First-principles data

Crystal & Symmetry & Case & Theory & Remark & Result & observed \\
\hline
SrBi2O4 & C2/m & - & GW (G₀W₀@r2SCAN) & - & calculated maximum bandgap in the neighbourhood of the Fermi energy 4.142 eV; calculated gap between the highest occupied and lowest unoccupied levels 4.142 eV & - \\
GaAl4NAs4 & Cm & neutral V_{Al} (site 1 of 4), 50-atom cell & HSE06 & - & calculated maximum bandgap in the neighbourhood of the Fermi energy 0.476 eV; calculated gap between the highest occupied and lowest unoccupied levels 0.000 eV & - \\
GaAl5As3Sb3 & Cm & neutral Ga_{Al} (site 2 of 5), 24-atom cell & PBEsol+D3(BJ) & - & calculated maximum bandgap in the neighbourhood of the Fermi energy 0.588 eV; calculated gap between the highest occupied and lowest unoccupied levels 0.588 eV & - \\
H2Cu3O2F4 & P21/c & Cl_{O}, 1 in 8 & r2SCAN & not the ground state; doubtful & calculated maximum bandgap in the neighbourhood of the Fermi energy 0.860 eV; calculated gap between the highest occupied and lowest unoccupied levels 0.000 eV & - \\
CsCdZn3As3 & Pmm2 & - & HSE06 & - & calculated maximum bandgap in the neighbourhood of the Fermi energy 0.638 eV; calculated gap between the highest occupied and lowest unoccupied levels 0.638 eV & - \\
platinum(II) sulfide & P42/m & Mo_{Pt} (site 3 of 3), 1 in 16 & DSH & doubtful & calculated maximum bandgap in the neighbourhood of the Fermi energy 0.530 eV & undoped PtS (P42/mmc): band gap 0.64 eV (thermal gap) \\
Mg2Cd2Se3Te & Cm & Hg_{Cd} (next to 4 Se), 1 in 8 & HSE06 & - & calculated maximum bandgap in the neighbourhood of the Fermi energy 1.801 eV; calculated gap between the highest occupied and lowest unoccupied levels 1.801 eV & - \\
CaMg2AsSb & P3m1 & neutral Sb vacancy, 45-atom cell & PBEsol & - & calculated maximum bandgap in the neighbourhood of the Fermi energy 1.088 eV; calculated gap between the highest occupied and lowest unoccupied levels 0.000 eV & - \\
CdHg2ZnTe4 & P-4m2 & neutral Te_{i}, 32-atom cell & evGW0@r2SCAN & doubtful: the step to a band edge, which was taken from another method's bands, may not hold here & calculated maximum bandgap in the neighbourhood of the Fermi energy 0.716 eV; calculated gap between the highest occupied and lowest unoccupied levels 0.716 eV & - \\
KCdCO3F & P-6c2 & neutral V_{F}, 42-atom cell & HSE06 & - & calculated maximum bandgap in the neighbourhood of the Fermi energy 3.039 eV; calculated gap between the highest occupied and lowest unoccupied levels 0.970 eV; total magnetic moment per cell 1 μ_B; maximum local spin moment 0.058 μ_B & undoped KCdCO3F (P-6m2): optical gap 5.46 eV (powder, UV-vis diffuse reflectance) \\
2H-YCuO2 & - & Ta_{Y}, 12.5% Ta & HSE06 & doubtful: the moment doesn't fit the electron count, so bands are partly filled on this k-mesh & calculated maximum bandgap in the neighbourhood of the Fermi energy 1.872 eV; calculated gap between the highest occupied and lowest unoccupied levels 0.000 eV; total magnetic moment per cell 1.5 μ_B; maximum local spin moment 0.678 μ_B & undoped YCuO2 (phase not stated): optical gap 3.5 eV \\
ordered Hg0.5Zn0.5Te & P1 & - & r2SCAN & - & calculated maximum bandgap in the neighbourhood of the Fermi energy 0.441 eV; calculated gap between the highest occupied and lowest unoccupied levels 0.441 eV & - \\
BaAs2O6 & C2/c & Sb_{As} (6-fold site), 1 in 8 & HSE06 & - & calculated maximum bandgap in the neighbourhood of the Fermi energy 5.029 eV; calculated gap between the highest occupied and lowest unoccupied levels 5.029 eV & - \\
Cu6TaVTe8 & P-4m2 & - & r2SCAN+D3(BJ)-ATM & - & calculated maximum bandgap in the neighbourhood of the Fermi energy 0.834 eV; calculated gap between the highest occupied and lowest unoccupied levels 0.834 eV & - \\
InAl2N3 & Cc & - & HSE06 & - & calculated maximum bandgap in the neighbourhood of the Fermi energy 3.233 eV; calculated gap between the highest occupied and lowest unoccupied levels 3.233 eV & - \\
Al2S3 & I41md & - & HSE06 & - & calculated maximum bandgap in the neighbourhood of the Fermi energy 4.230 eV; calculated gap between the highest occupied and lowest unoccupied levels 4.230 eV & Al2S3 (α, P61): band gap 4.1 eV (300 K) \\
AcZn2VN4 & I-42m & neutral Zn_{N}, 32-atom cell & HSE06 & doubtful & calculated maximum bandgap in the neighbourhood of the Fermi energy 0.597 eV & - \\
cubic pyrochlore calcium pyroniobate & - & Cu_{Nb}, 1 in 8 & HSE06 & doubtful & calculated maximum bandgap in the neighbourhood of the Fermi energy 1.820 eV; total magnetic moment per cell 0.000 μ_B; maximum local spin moment 1.160 μ_B & undoped Ca2Nb2O7 (phase not stated): band gap 4.3 eV (powder) \\
Cs2TiBr5I & I4mm & neutral V_{Cs}, 36-atom cell & HSE06 & - & calculated maximum bandgap in the neighbourhood of the Fermi energy 2.285 eV; calculated gap between the highest occupied and lowest unoccupied levels 0.000 eV & - \\
W4MoS10 & R3m & - & HSE06+D3(BJ) & - & calculated maximum bandgap in the neighbourhood of the Fermi energy 1.299 eV; calculated gap between the highest occupied and lowest unoccupied levels 1.299 eV & - \\
In4Al4P5Sb3 & Pm & - & optB86b-vdW & - & calculated maximum bandgap in the neighbourhood of the Fermi energy 0.242 eV; calculated gap between the highest occupied and lowest unoccupied levels 0.242 eV & - \\
ordered ZnS0.125Se0.875 & Cm & neutral V_{Se} (site 3 of 5), 32-atom cell & LDA & doubtful: the k-points may have missed a band edge, or a crossing of bands & calculated maximum bandgap in the neighbourhood of the Fermi energy 1.497 eV; calculated gap between the highest occupied and lowest unoccupied levels 1.497 eV & - \\
β-silver aluminate & - & Li_{Al}, 1 in 8 & r2SCAN & - & calculated maximum bandgap in the neighbourhood of the Fermi energy 1.030 eV; calculated gap between the highest occupied and lowest unoccupied levels 0.063 eV & AgAlO2 (Pna21): optical gap 2.8 eV (give or take 0.1, at an unstated temperature, by diffuse reflectance, on a powder) \\
Rb4AuICl2 & P2/m & - & HISS & - & calculated maximum bandgap in the neighbourhood of the Fermi energy 3.796 eV; calculated gap between the highest occupied and lowest unoccupied levels 3.796 eV & - \\